Computed values

| crystal | space group | system | method | result | experimental value |
|---|---|---|---|---|---|
| barium divanadate(110) surface | C2/m, No. 12 | 18.5 Å film | HSE06 | calculated bandgap energy 5.06 eV | bulk Ba2V2O7 (P-1): band gap = 3.09 eV (powder, UV-visible absorption edge) |
| KAlC2O6 | R-3, No. 148 | - | HSE06 | calculated largest gap near EF 6.771 eV; calculated energy gap between occupied and unoccupied states 6.771 eV | - |